## lanthanum(III) oxide (P-3m1), with the lattice vectors of Pu2O3
PET-OMat-S (machine-learned potential) results
bulk modulus: 192 GPa
observed: La2O3 (P-3m1): bulk modulus 102 GPa (powder, high-pressure X-ray diffraction)

## AlCr5 (C2/m)
PET-OMat-S (machine-learned potential) results
bulk modulus: 155 GPa

## Nb4CrFe3 (P4/mmm)
PET-OMat-S (machine-learned potential) results
bulk modulus: 189 GPa

## Zn2BaSi (P6_3/mmc)
PET-OMat-S (machine-learned potential) results
bulk modulus: 38 GPa

## IrKTe2 (R-3m)
HSE06 results
bulk modulus: 49 GPa

## RbK2Cu3Sb2 (R-3m)
HSE06 results
bulk modulus: 20 GPa

## WMnB (P4/mbm)
HSE06 results
remark: doubtful
bulk modulus: 187 GPa

## PtCo4Fe (F-43m), with the lattice vectors of NbCo4Pt
MACE-MPA-0 (machine-learned potential) results
bulk modulus: 185 GPa

## VZr2Si2 (P4/mbm)
PET-OMat-S (machine-learned potential) results
bulk modulus: 142 GPa

## GaRu3Ge2 (P6/mmm)
PBEsol results
bulk modulus: 185 GPa

## W7Ta (I4/mmm)
PET-MAD-S 1.6 (machine-learned potential) results
bulk modulus: 221 GPa

## Cs3SeO4F (I4/mcm)
PBEsol results
bulk modulus: 26 GPa

## Pt3Mo (Pm-3m)
MACE-MPA-0 (machine-learned potential) results
bulk modulus: 273 GPa

## B2 TiNi (Pm-3m)
r2SCAN results
bulk modulus: 174 GPa
observed: bulk modulus 140 GPa (B2)

## Al2Sc2BaO7 (P6_3/m), 4.5 GPa
MACE-MPA-0 (machine-learned potential) results
bulk modulus: 143 GPa

## TaNbS8 (P422)
PET-OMat-S (machine-learned potential) results
bulk modulus: 63 GPa